Task: estimate the r2SCAN result for Sc2O3 (Pbcn).
Answer: E − E(Pbca) 14.72 meV atom⁻¹

Task: estimate the HSE06+D3 result for AtBr3Si (Pmn21).
Answer: lattice constant a 8.667 angstrom, b-axis length 7.199 angstrom, c-axis lattice parameter 6.714 angstrom, D_calc 3.788 g cm⁻³ and nearest-neighbor distance averaged over all atoms 2.261 angstrom

Task: estimate the PET-OMat-S (machine-learned potential) result for intermetallic Y2IrPd3 (R-3m).
Answer: mean atomic volume 19 Å³ per atom

Q: What does RPA@r2SCAN give for intermetallic YCu (Cmcm)?
A: The E_form is -0.2 eV/atom.
Experiment gives YCu (Pm-3m) a formation enthalpy of -39 kJ/mol.

Q: What does SCAN+rVV10 give for HfGa12 (Fm-3m)?
A: The E_form is 0.4 eV/atom.

Q: What does PBEsol give for F3H6O3V (R3m) (at 3 gigapascals)?
A: The relative volume change is -11.40 %.

Q: What does SevenNet-0 (machine-learned potential) give for the rubidium lanthanum yttrium telluride Rb2LaYTe4 (P2/m)?
A: The mean atomic volume is 40 Å³ per atom.

Q: What does PBEsol give for As2Hf3Sb2Zr (P-3m1) (ordered, space group P-3m1, 20% unlike pairs)?
A: The mean atomic volume is 21 Å³ per atom.